SnSiO4 [I41md]; vdW-DF2 (remark: doubtful: it includes the strain energy of another functional's geometry); formation energy -1.90 eV/atom
Zn3SnO4 [P3m1]; PBEsol+D3 (remark: doubtful: it includes the strain energy of another functional's geometry); formation energy -1.33 eV/atom
HfTiC [R3m]; SCAN (remark: doubtful: it includes the strain energy of another functional's geometry); formation energy -0.74 eV/atom
Bi2LiKO6 [R3m]; SevenNet-0 (machine-learned potential); formation energy -0.97 eV/atom
hcp palladium [P6_3/mmc]; DFT (r2SCAN) (remark: without LO-TO splitting); top zone-centre optical mode 214 cm^-1
W4V3N7 [P3m1], +0.8% uniaxial strain along [0001]; PET-OMat-S (machine-learned potential); mean atomic volume 9.7 Å³/atom
Mo3HfN4 [C2/m], +3.6% uniaxial strain along [100], other dimensions held; DFT (PBE); mean density of states in a window of roughly ±0.2 eV centred on EF 0.421 states/eV per atom; E_strain 27.01 meV atom⁻¹; axial stress under uniaxial loading (tensile positive) 21.88 GPa
W3S4Se2, 2D sheet; hybrid DFT (HSE06) (remark: doubtful); electron affinity χ 3.21 eV
Mo3SSe5 [P3m1]; PW91 (remark: doubtful: it includes the strain energy of another functional's geometry); formation energy -0.48 eV/atom
cesium lead trichloride (CsPbCl3) [I4/mcm], on the lattice of CsPbBr3; DFT (PBE); average nearest-neighbor distance 3.180 angstrom; ⟨dNN⟩ (Cl site, 2-fold coordination) 2.998 angstrom
GeSi3 [P3m1], +2.4% biaxial strain in the (0001) plane; PW91 (remark: doubtful: the gap is so narrow that the bands may be inverted); hole effective mass mh* harmonically averaged over directions 0.161 m0
half-Heusler LuNiBi [F-43m]; MACE-MPA-0+D3(BJ) (machine-learned potential); mean atomic volume 21.1 Å³/atom
Hg2ZnSTe2 [P3m1]; Stillinger-Weber (force field); lowest zone-center optical phonon frequency (negative if imaginary) 36.33 cm^-1
Sr2ZrNbO6 [P4/mmm]; SevenNet-l3i5 (machine-learned potential); G_Hill 66.84 GPa; Hill Young's modulus EH 175.9 GPa; single-crystal elastic constant C11 244.7 GPa; single-crystal elastic constant C12 150.4 GPa; single-crystal elastic constant C13 83.43 GPa; single-crystal elastic constant C33 312.0 GPa
zirconium orthogermanate (ZrGeO4) [P4/nbm]; SCAN (remark: doubtful); hole effective mass mh* harmonically averaged over directions 2.551 m0
Ta2HfC3 [P2_1/m]; DFT (PBEsol); mean atomic volume 11.3 Å³/atom
Zr4Al2CN [P-3m1]; DFT (LDA); mean density of states in a window of roughly ±0.2 eV centred on EF 0.370 states/eV per atom
TaNbCN [P4/mmm], -2.4% biaxial strain in the (001) plane; DFT (PBE); mean atomic volume 10.6 Å³/atom
Al8C4S3O [R3m], +1.5% biaxial strain in the (0001) plane; HSE06@PBE; calculated lowest direct bandgap 1.274 eV
TiHfSe2Te2, 2D sheet; AM05; formation energy -0.99 eV/atom
PtTiSi [Pnma]; DFT (r2SCAN); lowest zone-center optical phonon frequency (negative if imaginary) 75.46 cm^-1
Pb2ScSbO6 [Imm2], -2.4% biaxial strain in the (100) plane, other dimensions held; DFT (PBE); hole effective mass mh* harmonically averaged over directions 0.609 m0; E_strain 14.37 meV atom⁻¹; average in-plane normal stress (+ tensile, − compressive) -7.175 GPa
MoTaN2 [P-3m1], +1.6% biaxial strain in the (10-10) plane, other dimensions held; DFT (PBE); calculated E_gap 0.00 eV
Zr3C2N [P6322]; DFT (PBEsol); formation energy -1.12 eV/atom
SnMg2SiO6 [R3], +3.6% uniaxial strain along [0001]; DFT (PBE); a-axis lattice constant 5.063 angstrom; c-axis length 14.28 angstrom; mass density 4.581 g/cm³; average nearest-neighbor distance 1.906 angstrom; shortest Sn nearest-neighbour distance 2.047 angstrom; longest center-to-vertex distance in the Sn coordination polyhedron 2.130 angstrom
GeSi3C3Sn [Cm], +2.25% biaxial strain in the (001) plane; DFT (PBEsol); mean atomic volume 14.4 Å³/atom
VMnO4 [Cmmm], +2% biaxial strain in the (001) plane; DFT (r2SCAN); net magnetization 0.67 Bohr magnetons per atom
MoTi3Si4 [Pmmm], -2.25% biaxial strain in the (010) plane; DFT (PBE); mean density of states in a window of roughly ±0.2 eV centred on EF 0.585 states/eV per atom
Pt6GeSi2 [P-62m], -3% uniaxial strain along [11-20]; DFT (PBEsol); mean density of states in a window of roughly ±0.2 eV centred on EF 0.215 states/eV per atom; E_strain 2.600 meV atom⁻¹; axial stress under uniaxial loading (tensile positive) -2.075 GPa
WMo3S5Se3 [P3m1], +1.6% biaxial strain in the (0001) plane; HSE06@PBE; calculated lowest direct bandgap 1.812 eV
NbWS2Se2, sheet; DFT (PBEsol); a-axis lattice constant 3.297 angstrom; b-axis length 5.721 angstrom; average nearest-neighbor distance 2.451 angstrom; thickness between the outermost atoms 3.243 angstrom
LN (LiNbO3) [Amm2]; MACE-MPA-0 (machine-learned potential); mean atomic volume 13.1 Å³/atom; vs experimental value: LiNbO3 (R3c): volume = 10.62 Å³/atom (293 K, diffraction)